Computed values

TiSnO4 (I41md, no. 109); RPA@r2SCAN; formation enthalpy -2.52 eV per atom
hcp hafnium (P63/mmc, no. 194), +1% biaxial strain in the (10-10) plane; PET-MAD-S 1.6 (machine-learned potential); softest optical mode frequency at q = 0 (negative if unstable) 78.59 cm-1
Hf3SSe2Te3 (P3m1, no. 156), -3% biaxial strain in the (0001) plane; rVV10; density of states within about 0.2 eV of the Fermi energy 0.279 states/eV per atom; mean in-plane normal stress in the tension-positive convention -3.632 GPa
MgNbZnNi (F-43m, no. 216); DFT (PBEsol); electron-phonon resistivity at 300 K 50.8 μΩ cm
PbGe2Br6 (C2/m, no. 12); DD-r2SCANH; calculated minimum direct band gap 5.638 eV
LaPtBiO6 (P312, no. 149); DFT (PBEsol); average electron effective mass 0.95 m0
Sr2CuS3 (Immm, no. 71); SevenNet-l3i5 (machine-learned potential) (remark: without LO-TO splitting); highest optical phonon frequency at Γ 245 cm-1
NaBeAs (P63/mmc, no. 194); PET-MAD-S 1.6 (machine-learned potential); average volume per atom 18.7 Å³/atom; vs experimental value: volume = 18.85 Å³/atom (diffraction)
AgGaGeSeS3 (P1), on the lattice of NaGaGeSeS3; DFT (r2SCAN); mean nearest-neighbour (NN) spacing 2.319 Å; avg. NN distance at the Ag site (4 neighbors) 2.694 Å
MnNi2Ga (P4/mmm, no. 123), on the lattice of MnIr2Ga; DFT (r2SCAN) (remark: without LO-TO splitting); highest optical phonon frequency at Γ 211 cm-1
LiCd2GaSe4 (I-4, no. 82); DFT (r2SCAN) (remark: without LO-TO splitting); highest optical phonon frequency at Γ 354 cm-1
CdBe3S2Te2 (Pm, no. 6); B1WC; average volume per atom 20.5 Å³/atom
In5NAs4 (Imm2, no. 44); hybrid DFT (HSE06); average volume per atom 25.3 Å³/atom
Ba3CoO6 (C2/m, no. 12), on the lattice of Ba3IrO6; HSE12s; magnetic moment 0.30 μB/atom
CaAl2C2 (P-3m1, no. 164); PET-OMAD-S (machine-learned potential); average volume per atom 12.8 Å³/atom
tetragonal strontium molybdate; PET-MAD-S 1.6 (machine-learned potential); average volume per atom 14.6 Å³/atom; vs experimental value: volume = 14.71 Å³/atom (diffraction)
Rh5Co (P4/mmm); DFT (r2SCAN) (remark: doubtful: a reported test of magnetic order or of stability may not show what is said of it); maximum spin magnetic moment on a single atom 2.195 μ_B
Cs2MgBr4 (I4/mmm, no. 139); DFT (PBEsol); formation enthalpy -1.83 eV per atom
Ti3B4 (Immm, no. 71); WC (remark: doubtful: it includes the strain energy of another functional's geometry); formation enthalpy -0.97 eV per atom
marcasite iron disulfide (Pnnm, no. 58), at 4 GPa; PET-OMAD-S (machine-learned potential); average volume per atom 12.7 Å³/atom; vs experimental value: FeS2 (Pnnm) at ambient pressure: volume = 13.61 Å³/atom (diffraction)
BeCd2ZnSe4 (R3m); DD-r2SCANH; calculated band-gap energy 2.28 eV
HfV2PtS8 (C2/m); DFT (r2SCAN); formation enthalpy -1.01 eV per atom
V5WC3 (P3m1), on the lattice of Nb5WC3; DFT (PBEsol); calculated band-gap energy 0.00 eV
Zn6S3Se2Te (P3m1, no. 156), +0.75% biaxial strain in the (0001) plane; DFT (r2SCAN); average volume per atom 22.3 Å³/atom